Q: What does vdW-DF-cx give for SrPdP (P6₃/mmc)?
A: The enthalpy of formation is -1.08 eV/atom.

Task: estimate the DFT-PBEsol result for ordered Mg₀.₂Cd₀.₄Hg₀.₄Te (I4̄m2) (+2% uniaxial strain along [001]).
Answer: E(ε) − E(0) 0.946 meV atom⁻¹ and applied uniaxial stress (σ > 0 for tension) 0.459 GPa

Q: What does DFT-PBEsol give for Zr₂TiBi (Cmcm) (-1.5% uniaxial strain along [001])?
A: The DOS within ~0.2 eV of EF is 1.106 states/eV per atom, the E(ε) − E(0) is 0.995 meV atom⁻¹ and the applied uniaxial stress (σ > 0 for tension) is -0.777 GPa.

Task: estimate the DFT (LDA) result for Ba₂ScTaO₆ (P4/mmm) (-0.5% uniaxial strain along [001]).
Answer: theoretical Eg (direct) 1.083 eV
Measurements on unstrained Ba2ScTaO6 (Fm-3m) find a band gap of 4.66 eV (powder, diffuse reflectance).

Task: estimate the DFT-r2SCAN result for Hf₅MnCo₄ (P4/mmm).
Answer: enthalpy of formation -0.35 eV/atom

Task: estimate the r²SCAN+D3(BJ) result for monoclinic tetrathiafulvalene (C₆H₄S₄).
Answer: hole effective mass mh* harmonically averaged over directions 2.056 m0

Q: What does PBEsol+DMFT give for LuCrB₄ (Cmmm)?
A: The theoretical Eg is 0.00 eV.

Task: estimate the DFT (LDA) result for Cu₂MgSnS₂Se₂ (C2) (remark: doubtful: it includes the strain energy of another functional's geometry).
Answer: enthalpy of formation -0.59 eV/atom

Task: estimate the HSE06+D3(BJ) result for C₆H₁₅N₃O₇ (P2₁).
Answer: theoretical Eg 5.48 eV

Q: What does DFT-r2SCAN give for TaAs (I4₁md)?
A: The atomic volume is 17.4 Å^3/atom.

Task: estimate the DFT-PBEsol result for HgGeBi2 (I-42d).
Answer: atomic volume 34.4 Å^3/atom

Q: What does PET-MAD-S 1.6 (machine-learned potential) give for Na₂MgGeS₄ (I4̄2m)?
A: The elastic stiffness coefficient c44 is 9.49 GPa, the Poisson's ratio (Voigt–Reuss–Hill average) is 0.307, the polycrystalline longitudinal sound velocity is 4.434 km/s, the polycrystalline transverse sound velocity is 2.341 km/s and the elastic Debye temperature θD is 284.2 K.

Q: What does rVV10 give for Sr₂SeI₂ (R3̄m) (on the lattice of Sr2TeI2)?
A: The elastic stiffness coefficient c33 is 11.86 GPa, the elastic stiffness coefficient c44 is 4.56 GPa and the Poisson's ratio (Voigt–Reuss–Hill average) is 0.211.

Task: estimate the DFT-HSE06 result for high quartz (SiO₂) (+2.4% uniaxial strain along [0001]).
Answer: mean transverse strain ε_trans -0.978 %

Task: estimate the DFT-r2SCAN result for Mo₂W₅ (R3̄m).
Answer: DOS within ~0.2 eV of EF 0.445 states/eV per atom, arithmetic mean of the Voigt and Reuss shear moduli 147.9 GPa, modulus of elasticity (Hill average) 382.0 GPa, elastic stiffness coefficient c11 496.9 GPa, elastic stiffness coefficient c12 206.0 GPa and elastic stiffness coefficient c13 215.5 GPa

Task: estimate the MACE-MPA-0 (machine-learned potential) result for SrYAgSe3 (Cmcm).
Answer: atomic volume 26.0 Å^3/atom

Q: What does optPBE-vdW give for La2InO2 (I4/mmm)?
A: The DOS within ~0.2 eV of EF is 0.951 states/eV per atom.

Task: estimate the DFT (LDA) result for Ba3SrZn2O6 (C2).
Answer: theoretical Eg 1.11 eV

Q: What does HSE06+D3(BJ) give for Hf₂NbS₅Te (Cm)?
A: The theoretical Eg is 0.00 eV.

Q: What does AM05 give for Ta₆FeAlGa (P6̄) (+1% uniaxial strain along [0001])?
A: The DOS within ~0.2 eV of EF is 0.582 states/eV per atom.

Q: What does DFT-PBEsol give for Ba₂SrTi₃O₉ (Amm2) (-4.5% biaxial strain in the (010) plane, other dimensions held)?
A: The E(ε) − E(0) is 71.52 meV atom⁻¹ and the average in-plane stress (σxx + σyy)/2 (tensile > 0) is -23.23 GPa.

Task: estimate the DFT-PBEsol result for CoPt2Pd5 (I4/mmm) (spins alternating (101) planes).
Answer: DOS within ~0.4 eV of EF 1.551 states/eV per atom and maximum spin magnetic moment on a single atom 2.133 μB

Task: estimate the DFT-r2SCAN result for ordered HgS₀.₆Se₀.₄ (Cm) (+0.8% uniaxial strain along [010]).
Answer: atomic volume 27.6 Å^3/atom

Task: estimate the SevenNet-l3i5+D3(BJ) (machine-learned potential) result for SrSb₄O₆Br₂ (I4/mmm).
Answer: atomic volume 17.6 Å^3/atom

Task: estimate the EAM (force field) result for Co2PdPt2 (C2/m).
Answer: arithmetic mean of the Voigt and Reuss shear moduli 65.86 GPa, modulus of elasticity (Hill average) 181.1 GPa, Poisson's ratio (Voigt–Reuss–Hill average) 0.375, polycrystalline longitudinal sound velocity 4.625 km/s, polycrystalline transverse sound velocity 2.069 km/s and elastic Debye temperature θD 293.6 K

Task: estimate the DFT-PBEsol result for In8P3Sb5 (Cm) (Cm order with 29% unlike pairs).
Answer: enthalpy of formation -0.09 eV/atom

Q: What does DFT (LDA) give for ordered In₀.₈₇₅Al₀.₁₂₅As₀.₂₅Sb₀.₇₅ (Pm) (on the lattice of Ga7AlAs2Sb6) (remark: doubtful: the gap is so narrow that the bands may be crossed or inverted)?
A: The theoretical Eg is 0.06 eV.

Q: What does DFT-PBEsol give for Au₂AgZn (P4/mmm)?
A: The atomic volume is 16.0 Å^3/atom.

Task: estimate the HISS result for ZrIrAs (P4/nmm).
Answer: theoretical Eg 0.00 eV

Task: estimate the GFN1-xTB (tight binding) result for SiC (P4̄m2) (-1% biaxial strain in the (001) plane).
Answer: atomic volume 11.2 Å^3/atom
Measurements on unstrained SiC (R3m) find a volume of 10.34 Å³/atom (diffraction).

Task: estimate the DFT-HSE06 result for Si2CN4 (Aea2).
Answer: theoretical Eg (direct) 5.864 eV and hole effective mass mh* harmonically averaged over directions 1.872 m0

Q: What does mBJ give for CsRb₂MnO₄ (I4̄) (on the lattice of CsRb2ReO4)?
A: The maximum spin magnetic moment on a single atom is 1.403 μB.